## Ba3N2 (barium nitride) [Ia-3, no. 206], no spin
r2SCAN meta-GGA results
cell volume per atom: 27.6 Å³ per atom

## NaSbTe2 [C2/c, no. 15]
r2SCAN+rVV10 results
magnetic moment per atom: 0.00 μB per atom

## C3Ga2Ge4Ti4V2 [C2, no. 5]
r2SCAN meta-GGA results
cell volume per atom: 13.8 Å³ per atom

## In4Te3 (indium telluride) [Pnnm, no. 58]
r2SCAN+rVV10 results
magnetic moment per atom: 0.00 μB per atom

## Hf11MoN16 (hafnium molybdenum nitride) [P-4, no. 81], start: HSE06
GW (G0W0 from HSE06) results
calculated band gap Eg: 0.70 eV

## LiMg15Al2Te18 (lithium magnesium aluminum telluride) [P-1, no. 2], Na_Mg
the study of a defect (r2SCAN, against HSE06's band edges) results
dopant E_form (mid-gap Fermi level): 0.19 eV

## NbNi6Al intermetallic [Fm-3m, no. 225]
r2SCAN meta-GGA results
E_form: -0.33 eV/atom

## BaBe3O4 (barium beryllium oxide) [P-62c, no. 190]
HSE06 hybrid DFT results
calculated minimum vertical gap between the valence and conduction bands: 5.97 eV
calculated band gap with SOC: 5.87 eV

## BaO3Te [P2_1/m, no. 11]
r2SCAN meta-GGA results
cell volume per atom: 18.8 Å³ per atom
measured: volume = 18.76 Å³/atom (diffraction)

## Ca4As2Se [R-3m]
r2SCAN meta-GGA results
E_form: -1.59 eV/atom

## Sr3GaO (strontium gallium oxide) [Imma, no. 74], (010) surface
RPBE results
DFT (RPBE) adsorption energy for N*: -0.86 eV

## Cs2GaInS3Te [C2/c, no. 15]
r2SCAN+rVV10 results
magnetic moment per atom: 0.00 μB per atom

## GeSSe [P2_1/c, no. 14]
DD-RSH-CAM with spin-orbit coupling results
calculated DD-RSH-CAM Eg(min. direct) − Eg(fundamental): 0.18 eV

## B4 MgSe
r2SCAN+rVV10 results
ρ: 3.29 g/cc
formation energy with respect to competing phases: 19 meV/atom
crystal binding energy relative to isolated atoms: 3.71 eV/atom
measured: MgSe (phase not stated): cohesive energy = 662 kJ/mol, or 3.43 eV per atom (heats of formation); MgSe (rock salt, Fm-3m): density = 4.2 g/cm³

## MgSc2Se4 (magnesium scandium selenide) [Imma, no. 74]
HSE06 hybrid DFT results
calculated minimum vertical gap between the valence and conduction bands: 1.56 eV
measured: MgSc2Se4 (Fd-3m): band gap = 2.3 eV (powder, optical absorption)

## Na5Bi6Te12 (sodium bismuth telluride) [P2/m, no. 10], (11-8) surface
r2SCAN+rVV10 results
remark: perhaps lowered by a distortion
surface energy per unit area: 0.36 J/m²

## B2N8Zn9 [P2_13, no. 198]
r2SCAN meta-GGA results
E_form: -0.12 eV/atom

## ZrNbSe (zirconium niobium selenide) [P4/nmm, no. 129]
r2SCAN+rVV10 results
cell volume per atom: 20.1 Å³ per atom

## AgBiS2 [Fd-3m]
r2SCAN+rVV10 results
calculated minimum vertical gap between the valence and conduction bands: 1.86 eV

## Na8La10N2S17 [Cm]
an optimally tuned hybrid with spin-orbit coupling results
calculated band gap Eg: 2.13 eV

## B11Cs3H2Si [Cmcm, no. 63]
r2SCAN+rVV10 results
magnetic moment per atom: 0.00 μB per atom

## Ca7Al4Ge6 (calcium aluminum germanide) [Cmmm, no. 65]
r2SCAN meta-GGA results
E_form: -0.59 eV/atom

## Al3MgNaO12Si2Ti [C2, no. 5]
r2SCAN meta-GGA results
compression modulus: 73 GPa

## VAs2 (vanadium arsenide) [I4/mcm, no. 140], (112) surface
r2SCAN meta-GGA results
surface energy per unit area: 0.82 J/m²